Calculated properties

Crystal  Space group  Case  Theory  Result  experimental value
GaZnInO4  R3m  -  GGA-PBEsol  electron effective mass m* 0.19 mₑ  GaZnInO4 (R-3m): electron mass 0.2 m_e (Seebeck coefficient against carrier density)
Nb2CoNiSi2  R-3m  -  SevenNet-l3i5 (machine-learned potential)  enthalpy of formation -0.25 eV/atom  -
GaAl2SbAs2  P3m1  -  GGA-PBE  enthalpy of formation -0.31 eV/atom  -
MgGePb2N4  Ama2  -  optB88-vdW  enthalpy of formation 0.11 eV/atom  -
Hf2Zr3S10  -  isolated sheet, isotropic in-plane strain of +1.2%  GGA-PBE  electron affinity 5.19 eV  -
TaP  P-6m2  -2.25% biaxial strain in the (11-20) plane, other dimensions held  LDA (VWN)  average DOS within approximately ±0.2 eV of the Fermi level 0.159 states/eV per atom; mean carrier speed at the Fermi energy 4.366 10⁵ m/s  -
Mn3GaN  Pm-3m  spins ferromagnetic  HSE06  maximum local spin moment 3.173 μB  Mn3GaN (cubic, Pm-3m): ordered moment 2.34 μB (for Mn, 4.2 K)
GaAl2N2P  P21  +3% axial strain along [100] at fixed cross-section  PBEsol+D3  calculated E_g 2.36 eV  -
La2Ni2GaAs  Imm2  -  optB88-vdW  enthalpy of formation -0.78 eV/atom  -
ScAlN2  P4/mmm  (110)-plane biaxial strain: -1.6%  r²SCAN  electron effective mass m* 0.28 mₑ  -
CdSnPAs  R3m  -0.8% axial strain in the [0001] direction  PET-OMat-S (machine-learned potential)  E_strain 0.324 meV per atom; uniaxial stress (tension positive) -0.465 GPa  -
Sc2GaAlO6  R3  -  LDA  calculated E_g 4.29 eV  -